According to r²SCANh, stannite Cu2CdSnSe4 (I-42m) has a volume per atom of 24.5 Å^3/atom. Experiment gives it a volume of 24.26 Å³/atom (diffraction).